DFT results

Calculations on NbPd2Pt (P4/mmm) with MACE-MPA-0 (machine-learned potential) yield a minimum optical phonon frequency ω_min at the Γ point (imaginary modes negative) of 98.18 1/cm.

With r2SCAN+SOC, we obtain for TaHf3CN3 (Pm-3m, no. 221) a cell volume per atom of 11.5 Å³ per atom.

Calculations on KNaTa2O6 (Fm-3m) (-4.5% biaxial strain in the (001) plane) with GGA-PBEsol yield a cell volume per atom of 11.6 Å³ per atom.

With DFT-LDA, we obtain for the sodium zinc phosphide NaZnP (P63/mmc, no. 194) a theoretical band gap Eg of 1.21 eV.

Calculations on the Sc-Ru-Sn compound Sc2Ru3Sn (C2/m, no. 12) with HSE06 hybrid DFT yield a theoretical band gap Eg of 0.00 eV.

With PET-OMat-S (machine-learned potential), we obtain for the Ti-Zr-Mo-Ir compound TiZrMoIr (F-43m, no. 216) a compression modulus of 191 GPa.

Calculations on the Sc-Zr-Zn compound ScZrZn2 (P4/mmm, no. 123) with optB86b-vdW yield a cell volume per atom of 18.2 Å³ per atom.

Calculations on ordered Hg0.5Zn0.5Te (P-4m2, no. 115) (under biaxial strain of -1.5% in the (001) plane) with r2SCAN meta-GGA yield a cell volume per atom of 31.5 Å³ per atom.

With r2SCAN-L, we obtain for Ti6IrBi (Pm-3) (+1.5% biaxial strain in the (001) plane) a density of states within about 0.2 eV of the Fermi energy of 1.102 states/eV per atom.

With vdW-DF2, we obtain for the lithium silver gallium sulfide LiAgGa2S4 (I-42m, no. 121) (remark: doubtful) a hole conductivity effective mass (directional harmonic mean) of 1.082 m_0.

With GGA-PBEsol, we obtain for NbV5 (P-3m1) (remark: doubtful) an electrical resistivity at 300 K of 40.6 uOhm cm.

With PET-MAD-S 1.6 (machine-learned potential), we obtain for the tantalum aluminum carbide Ta2AlC (Cm, no. 8) a cell volume per atom of 14.3 Å³ per atom.

With r2SCAN+D3(BJ), we obtain for orthorhombic SiS2 (+1.8% [100]/[010] shear strain) an average nearest-neighbour interatomic distance of 2.128 Å, a d_min(Si–first shell) of 2.128 Å and a longest Si bond length in the first coordination shell of 2.129 Å.

With GGA-PBEsol, we obtain for the Hf-Ni-Zn compound HfNiZn2 (F-43m, no. 216) (remark: without LO-TO splitting) a highest optical phonon frequency at Γ of 208 1/cm.

With GGA-PBEsol, we obtain for the Cu-Al compound CuAl5 (I4/mcm, no. 140) a minimum optical phonon frequency ω_min at the Γ point (imaginary modes negative) of 102.8 1/cm, an ab-plane electron-phonon resistivity at 300 K of 11.47 uOhm cm, a c-axis ρe-ph at 300 K of 8.757 uOhm cm, a λe-ph of 0.403 and a mean free path le of conduction electrons at 300 K of 10.99 nm.

Calculations on MnFeNiGa (F-43m) with HSE06 hybrid DFT yield a magnetization M of 1.86 μ_B/atom. Experimentally, MnFeNiGa (F-43m) has a saturation moment per atom of 0.8625 μB (5 K, SQUID magnetometry).

Calculations on the Ti-Os-Pb compound TiOs2Pb (Fm-3m, no. 225) with GGA-PBEsol yield a compression modulus of 235 GPa.

With SCAN, we obtain for NaFeO6I (P312) a magnetization M of 0.22 μ_B/atom.

With optB88-vdW, we obtain for half-Heusler IrNbGe (F-43m, no. 216) a compression modulus of 186 GPa.

With B1WC, we obtain for ZnTe (R-3m) a theoretical band gap Eg of 1.69 eV. Experimentally, ZnTe (phase not stated) has a band gap of 2.25 eV (direct, mainly room-temperature values).

Calculations on Cs3ClBr2 (P-3m1, no. 164) with DFT-LDA yield a compression modulus of 20 GPa.

With HSE03, we obtain for ScAgZn2 (Fm-3m) a cell volume per atom of 16.9 Å³ per atom.

Calculations on ordered Cd0.25Mg0.75O (P-4m2, no. 115) with optB88-vdW yield a cell volume per atom of 13.4 Å³ per atom.

Calculations on CsH2I (Pmmn, no. 59) with GGA-PBEsol yield a minimum optical phonon frequency ω_min at the Γ point (imaginary modes negative) of -156.9 1/cm, a ⟨ε∞⟩ of 2.951 and an isotropically averaged refractive index n(λ → ∞) of 1.718.

Calculations on the Ba-Sr-Pd-Ag compound BaSrPdAg (Amm2, no. 38) ((001)-plane biaxial strain: +2%, cell clamped out of plane) with PET-OMat-S (machine-learned potential) (remark: without LO-TO splitting) yield a highest optical phonon frequency at Γ of 112 1/cm.

With DFT-LDA, we obtain for the lead magnesium sulfide Pb2MgS3 (P-3m1, no. 164) a hole conductivity effective mass (directional harmonic mean) of 0.230 m_0.

With GGA-PBEsol, we obtain for AlNa3AsP (C2/m, no. 12) (remark: doubtful) a static dielectric constant of 18.5.

Calculations on NbRu2Al (Fm-3m) (+1.5% biaxial strain in the (001) plane, other dimensions held) with r2SCAN meta-GGA (remark: without LO-TO splitting) yield a highest optical phonon frequency at Γ of 297 1/cm.

Calculations on Zn2Cd2Se3Te (R3m, no. 160) with PET-OMAD-S (machine-learned potential) (remark: without LO-TO splitting) yield a highest optical phonon frequency at Γ of 223 1/cm.

With GGA-PBEsol, we obtain for GaB2As3 (P3m1, no. 156) (in the GaB2P3 lattice) (remark: without LO-TO splitting) a highest optical phonon frequency at Γ of 756 1/cm.

Calculations on AgInSn2 (P4/mmm) (+2.25% shear strain between [100] and [001]) with HSE06 hybrid DFT yield a theoretical band gap Eg of 0.00 eV.

With optB88-vdW, we obtain for the Ba-Mg-Cu compound Ba2MgCu (R3m, no. 160) a cell volume per atom of 39.7 Å³ per atom.